Simulation summary

1. TiCo4Pt (F-43m): DFT (r2SCAN) (remark: doubtful) cell volume per atom 12.3 A^3/atom
2. monoclinic Ba2MgAl2As4 (C2/m, no. 12): DFT-PBEsol cell volume per atom 24.9 A^3/atom
3. tetragonal Fe2Pd3Au (P4/mmm, no. 123): DFT (r2SCAN) cell volume per atom 14.6 A^3/atom
4. trigonal ScKTe2 (P-3m1, no. 164): PET-OMat-S (machine-learned potential) cell volume per atom 33.3 A^3/atom
5. Ga2AlN3 (P3m1), at 5 GPa: DFT-PBEsol cell volume per atom 10.8 A^3/atom
6. tetragonal BeCd3Se4 (I-42m, no. 121): PBEsol+D3(BJ) cell volume per atom 24.1 A^3/atom
7. orthorhombic In3AlSbP3 (Pmm2, no. 25): hybrid DFT (HSE06) cell volume per atom 26.4 A^3/atom
8. tetragonal AuB (I4/mmm, no. 139): hybrid DFT (HSE06) cell volume per atom 14.3 A^3/atom
9. InAsO4 (Cmmm): SevenNet-0 (machine-learned potential) cell volume per atom 11.6 A^3/atom
10. Cr4PtGaS8 (F-43m): DFT (r2SCAN) cell volume per atom 17.8 A^3/atom
11. tetragonal Ti2Ag (I4/mmm, no. 139), +1% uniaxial strain along [100]: MACE-MPA-0 (machine-learned potential) cell volume per atom 17.3 A^3/atom
12. orthorhombic Cs2SnSe3 (Cmcm, no. 63): hybrid DFT (HSE06) cell volume per atom 39.0 A^3/atom [measured: Cs2SnSe3 (C2/m): volume 41.20 Å³/atom (diffraction)]
13. 4H-SnS2 (P63mc), -3.6% uniaxial strain along [11-20]: rev-vdW-DF2 cell volume per atom 22.7 A^3/atom
14. tetragonal Ti2Sn (I4/mmm, no. 139): optB88-vdW cell volume per atom 18.3 A^3/atom [measured: Ti2Sn (P63/mmc): volume 17.81 Å³/atom (diffraction)]
15. Hf4InGa (C2/m): DFT (r2SCAN) cell volume per atom 20.7 A^3/atom
16. trigonal LaZrBiO6 (P312, no. 149): DFT (r2SCAN) cell volume per atom 15.2 A^3/atom